{"compound": "cubic lead zirconium oxide", "method": "PBEsol", "remark": "doubtful", "atomic volume [A^3/atom]": 14.1, "lab value": "PbZrO3 (Pbam): volume 14.27 Å³/atom (100 K, diffraction)"}
{"compound": "2H-tungsten disulphide", "method": "LDA", "calculated band gap Eg [eV]": 0.83, "lab value": "band gap 1.35 eV (2H)"}
{"compound": "Al6Cu6Y", "space_group": "#71", "method": "PBE", "atomic volume [A^3/atom]": 14.7}
{"compound": "calcium cyanamide (CaCN2)", "space_group": "#166", "method": "PBE", "calculated minimum vertical band gap [eV]": 4.386}
{"compound": "dizirconium silicide (Zr2Si)", "space_group": "#140", "method": "PBEsol", "atomic volume [A^3/atom]": 18.9, "lab value": "volume 19.29 Å³/atom (diffraction)"}
{"compound": "Sn2Ge3Se2Te3", "space_group": "Cm", "method": "PET-OMAD-S (machine-learned potential)", "atomic volume [A^3/atom]": 26.6}
{"compound": "La4O12Zr3", "space_group": "#148", "method": "PBE", "hole effective mass mh* harmonically averaged over directions [m_0]": 1.184}
{"compound": "Ca2Mg2Fe6O13", "space_group": "Pm", "method": "PBE+U", "net magnetization [μ_B/atom]": 0.43}
{"compound": "AgCuAu2Sn2", "space_group": "Cmcm", "system": "+1.2% biaxial strain in the (001) plane", "method": "PBE", "lattice parameter along the a axis [angstrom]": 13.71, "length of lattice vector b [angstrom]": 6.008, "c [angstrom]": 5.862, "calculated density [g/cc]": 11.04, "nearest-neighbor distance averaged over all atoms [angstrom]": 2.767, "shortest Sn–X distance (X in the first shell) [angstrom]": 2.793}
{"compound": "HfNi2W", "space_group": "#47", "method": "SevenNet-l3i5 (machine-learned potential)", "remark": "doubtful: it relaxed to a cell whose proportions differ from the given one's by over 8%; without LO-TO splitting", "highest optical phonon frequency at Γ [cm⁻¹]": 210}
{"compound": "F12HgPt2Zn", "space_group": "#2", "method": "PET-MAD-S 1.6 (machine-learned potential)", "remark": "without LO-TO splitting", "highest optical phonon frequency at Γ [cm⁻¹]": 609}
{"compound": "spinel cadmium chromium sulfide", "system": "ferromagnetically ordered", "method": "LDA", "lattice parameter along the a axis [angstrom]": 10.05, "calculated density [g/cc]": 4.505, "nearest-neighbor distance averaged over all atoms [angstrom]": 2.377, "lab value": "CdCr2S4 (spinel, Fd-3m): density 4.259 g/cm³ (theoretical full density); CdCr2S4 (spinel, Fd-3m): a = 10.21 Å"}
{"compound": "AlGa2N3", "space_group": "#119", "method": "PBEsol", "atomic volume [A^3/atom]": 11.4}
{"compound": "beta-tin-type indium(III) antimonide", "method": "PBEsol", "atomic volume [A^3/atom]": 26.7, "lab value": "InSb (F-43m): volume 33.85 Å³/atom (diffraction)"}
{"compound": "ordered InAs0.5P0.5", "space_group": "#115", "method": "PET-OMAD-S (machine-learned potential)", "atomic volume [A^3/atom]": 26.8}
{"compound": "chromium niobate (CrNbO4)", "space_group": "#65", "system": "ferromagnetic (001) planes stacked antiferromagnetically", "method": "PBE", "maximum local spin moment [μ_B]": 2.300, "energy referenced to the state obtained from a ferromagnetic (FM) initial guess [meV per Cr atom]": 4.39}
{"compound": "BGaP2", "space_group": "#115", "method": "rSCAN", "CBM effective mass [m_0]": 0.26}
{"compound": "Ag3Li4NbO8", "space_group": "#12", "method": "r²SCAN", "calculated band gap Eg [eV]": 0.00}
{"compound": "indium (In)", "space_group": "#141", "method": "r²SCAN", "remark": "doubtful", "average Fermi velocity [10⁵ m/s]": 12.96}
{"compound": "yttrium orthoaluminate (YAlO3)", "space_group": "#167", "method": "HSE06@PBE", "calculated band gap Eg [eV]": 7.03}
{"compound": "Ga3TeS2", "system": "sheet, +3% uniaxial strain in its plane, at right angles to a shortest lattice vector", "method": "PBE", "ionization energy [eV]": 5.60}
{"compound": "ordered In0.4Ga0.6N", "space_group": "#5", "system": "uniaxial strain ∥ [010]: -1%", "method": "LDA", "CBM effective mass [m_0]": 0.08}
{"compound": "ScTaCl8", "space_group": "P2", "system": "+1% biaxial strain in the (001) plane", "method": "HSE06", "calculated minimum vertical band gap [eV]": 3.240}
{"compound": "AlGaO6W", "space_group": "#113", "system": "(001) biaxial strain, ε = +0.5%", "method": "SevenNet-0+D3(BJ) (machine-learned potential)", "atomic volume [A^3/atom]": 10.3}
{"compound": "Li4TaBiNb2O12", "space_group": "R3", "system": "+3% uniaxial strain along [0001]", "method": "SevenNet-l3i5 (machine-learned potential)", "atomic volume [A^3/atom]": 11.4}
{"compound": "gallium(III) nitride (GaN)", "system": "P = 3 GPa", "method": "HSE06+SOC", "calculated minimum vertical band gap [eV]": 3.064, "lab value": "GaN (2H, P63mc) at ambient pressure: band gap 3.4 eV"}
{"compound": "MnTe", "space_group": "P63/mmc", "method": "HSE06", "net magnetization [μ_B/atom]": 2.07}
{"compound": "Al4Cu", "space_group": "#68", "method": "LDA", "density of electronic states g(E) within roughly 0.2 eV on either side of the Fermi level [states/eV per atom]": 0.337}
{"compound": "Fe2Mn", "space_group": "#164", "system": "(0001) biaxial strain, ε = -1.5%", "method": "PBE", "lattice parameter along the a axis [angstrom]": 3.952, "c [angstrom]": 2.454, "calculated density [g/cc]": 8.338, "nearest-neighbor distance averaged over all atoms [angstrom]": 2.423, "shortest Mn–X distance (X in the first shell) [angstrom]": 2.425, "maximum first-shell Mn–neighbour separation r_max [angstrom]": 2.454}
{"compound": "CoO6Sr2V", "space_group": "#123", "system": "P = 4 GPa", "method": "PBEsol", "remark": "doubtful", "net magnetization [μ_B/atom]": 0.18}
{"compound": "Cd2GeLi", "space_group": "#216", "system": "P = 1.5 GPa", "method": "PET-MAD-S 1.6 (machine-learned potential)", "atomic volume [A^3/atom]": 18.9}
{"compound": "F12GaNbRb4", "space_group": "#164", "method": "PET-MAD-S 1.6 (machine-learned potential)", "bulk modulus K [GPa]": 20}